Sr3Sc2Te2O12 (R-3) by r2SCAN => cell volume per atom 13.3 Å3/atom
MoO3 (molybdenum trioxide) (Pcca) by r2SCAN => cell volume per atom 14.2 Å3/atom [experiment: MoO3 (Pnma): volume 12.69 Å³/atom (diffraction)]
Pt4CuAg2Au5 (Amm2) by r2SCAN => cell volume per atom 16.2 Å3/atom
pure-silica chabazite (SiO2) (R-3m) by r2SCAN => cell volume per atom 22.0 Å3/atom [experiment: SiO2 (P3221): volume 12.57 Å³/atom (diffraction)]
TiBeCd7Si7As12P4 (P1) by B3LYP => cell volume per atom 23.8 Å3/atom
Sc2Mg13Si (P21/m) by r2SCAN => cell volume per atom 22.6 Å3/atom
CsTi2As2O (Pmmn) by r2SCAN => cell volume per atom 27.9 Å3/atom
ScO(OH) (scandium oxyhydroxide) (I4/m) by r2SCAN+rVV10 => cell volume per atom 11.9 Å3/atom
Cs12Ag6Bi5AuCl36 (C2/m) by HSEsol => cell volume per atom 30.4 Å3/atom
Co3NiBe2Si2 (Pn-3m) by r2SCAN => cell volume per atom 9.6 Å3/atom
Al5GeSe4 (P-3m1) by r2SCAN => cell volume per atom 25.4 Å3/atom
MgO (magnesium oxide) (P63/mmc) by r2SCAN => cell volume per atom 9.4 Å3/atom [experiment: MgO (Fm-3m): volume 9.35 Å³/atom (300 K, diffraction)]